First-principles data

compound & symmetry & functional & result & expt. \\
\hline
W$_{2}$YbLiO$_{8}$ & P2/c, No. 13 & revPBE & formation energy -2.26 eV per atom & - \\
MnIrSn & F-43m & rev-vdW-DF2 & cell length a 6.109 Å & a = 6.182 Å (diffraction) \\
MnEuO$_{3}$ & Pnma, No. 62 & r2SCANh & site-resolved spin magnetic moment of Eu 6.17 μB; site-resolved spin magnetic moment of Mn 3.21 μB & - \\
Ca2InNbO6 & P21/c & HSEsol & low-frequency dielectric constant 26.1 & Ca(In0.5Nb0.5)O3 (alloy, perovskite): static permittivity = 30 (ceramic, microwave frequency) \\